compound & symmetry & case & functional & volume [Å³/atom] & experiment \\
\hline
HfZr2S5Te & P1 & biaxially strained by -2% in the (001) plane & HSE06+D3 & 24.1 & - \\
Cs3RbOCl2 & Immm & - & DFT-r2SCAN & 38.9 & - \\
TiSe2 & P42/mnm & - & MACE-MPA-0 (machine-learned potential) & 23.4 & TiSe2 (P-3m1): volume = 21.60 Å³/atom (diffraction) \\
thortveitite (Sc2Si2O7) & - & - & DFT-PBEsol & 11.5 & volume = 11.47 Å³/atom (diffraction) \\
N & P63/mmc & - & CHGNet 0.3.0+D3(BJ) (machine-learned potential) & 21.5 & - \\
V3Ta5 & P4/mmm & - & PET-OMat-S (machine-learned potential) & 16.5 & - \\
Ni3In & P63/mmc & -1.6% [0001] uniaxial strain & DFT-PBEsol & 12.4 & - \\
HfTaSnTe6 & P3m1 & - & rev-vdW-DF2 & 29.7 & - \\
Cd4Te3Se & P-43m & -1.6% biaxial strain in the (001) plane & PET-MAD-S 1.6 (machine-learned potential) & 33.3 & - \\
langasite-type Sr3Fe3Si2SbO14 & - & parallel spins & WC & 13.3 & - \\
YNiGe2 & Cmcm & biaxially strained by +2% in the (010) plane & DFT-r2SCAN & 17.9 & - \\
AgCu2PTe4 & I-42m & - & MACE-MPA-0 (machine-learned potential) & 27.7 & - \\